Formula; Symmetry; System; Functional; Result; experiment
CsInF3; Fm-3m, #225; -; HSE06; theoretical E_gap 4.0 eV; -
HfMnFeAl; F-43m; -; r²SCAN; "density 8.83 g/cc; energy above the lowest-energy combination of other phases 99 meV atom⁻¹; atomisation energy per atom 4.69 eV atom⁻¹; DOS(EF) 0.29 per eV per atom"; -
KLaAg2Te4; I4mm, #107; -; r2SCAN+rVV10; V/N 29 Å^3/atom; -
Tl2CN2 (thallium cyanamide); C2/m, #12; -; r²SCAN; theoretical E_gap 1.7 eV; -
MnB2O4; I-4; -; PET-OMat, quasi-harmonic to first order, on a structure that the potential relaxed and DFT didn't; "mean linear thermal expansivity at 300 K calculated with a machine-learned force field (MLFF) 6.1 ×10⁻⁶ K⁻¹; MLIP-predicted mean CLTE, 300 K to 1000 K 8.5 ×10⁻⁶ K⁻¹; average Grüneisen parameter at 300 K from a machine-learning potential 1.13; (∂P/∂T)_V at 300 K from a machine-learned interatomic potential 2.96 MPa/K; a-axis CTE at 300 K (MLIP) 3.4 ×10⁻⁶ K⁻¹; b-axis CTE at 300 K (ML potential) 3.4 ×10⁻⁶ K⁻¹"; -
Sc5OsSn3; P63/mcm, #193; -; r²SCAN; "density 6.47 g/cc; energy above the lowest-energy combination of other phases 43 meV atom⁻¹; atomisation energy per atom 4.87 eV atom⁻¹; DOS(EF) 0.52 per eV per atom"; -
Mn4Rh5As; P4/m, #83; -; r²SCAN; "density 9.56 g/cc; atomisation energy per atom 4.77 eV atom⁻¹; DOS(EF) 0.331 per eV per atom"; -
Li2CaSiO4; I-42m; -; QSGW with the vertex; "quasiparticle band gap from QSGW including vertex corrections 9.13 eV; Eg^dir (QSGW + vertex) 9.62 eV"; -
FrCs2AgAt4; I-42m, #121; -; r²SCAN; magnetic moment per atom 0.0 μB/atom; -
CuInMo2O8; C2/m; -; r²SCAN; V/N 16 Å^3/atom; CuInMo2O8 (C2/c): volume = 11.46 Å³/atom (diffraction)
CaFe2O4; R-3m; -; r²SCAN; V/N 12 Å^3/atom; -
OsZn; R-3m, #166; -; r²SCAN; theoretical E_gap 0.0 eV; -
BaS2O7 (barium disulfate); P1, #1; -; an optimally tuned hybrid (PBE-based, with a spin-orbit correction); theoretical direct–fundamental bandgap difference (optimally tuned hybrid functional) 0.07 eV; -
HfIrSi; P-62m, #189; compare: structure; PBE against the same structure; ΔE_PBE relative to the trial's reported lower-energy structure 32 meV atom⁻¹; -
NaSmTiO4; P4/nmm, #129; -; r²SCAN; "density 5.35 g/cc; energy above the lowest-energy combination of other phases 8 meV atom⁻¹"; -
Mn3InO5; R3m; -; r2SCAN+U; "site magnetic moment (max.) 4.03 μ_B; magnetisation μ0M 0.00 T"; -
Ca2ScCAs; Pnma, #62; -; r2SCAN+rVV10; "density 3.33 g/cc; atomisation energy per atom 4.66 eV atom⁻¹"; -
ZnZrF6; Fm-3m; -; PBE; theoretical Eg (direct) 6.41 eV; -
K2SiH6; P-3m1; -; PET-MAD, harmonic (on a structure that the potential relaxed and DFT didn't); "lowest Γ-point optical phonon frequency from a machine-learned potential (negative if imaginary) 124 cm^-1; ω_max(Γ) (MLIP, no LO-TO splitting) 1845 cm^-1; minimum phonon frequency over cell-doubling q-points with a machine-learned interatomic potential (negative values denote imaginary frequencies) 94 cm^-1; largest imaginary phonon frequency from a machine-learning potential (given as negative, 0 if none) 0 cm^-1; maximum phonon frequency (machine-learning potential) 1845 cm^-1; average vibrational frequency calculated with a machine-learned force field 802 cm^-1"; K2SiH6 (Fm-3m): highest zone-centre phonon = 1739 cm⁻¹ (powder, Raman)
Ca2AsCl; R-3m, #166; -; r2SCAN+rVV10; theoretical E_gap 1.6 eV; -
KBa2Ta3O10; Amm2, #38; -; r2SCAN+rVV10; V/N 15 Å^3/atom; -
Cs2MnSe2; Ibam, #72; -; r²SCAN; magnetic moment per atom 0.0 μB/atom; -
ThTi2N4; P212121, #19; -; r²SCAN; formation energy from the elements -1.7 eV atom⁻¹; -
KHgP; P63/mmc, #194; -; PBE; V/N 29 Å^3/atom; -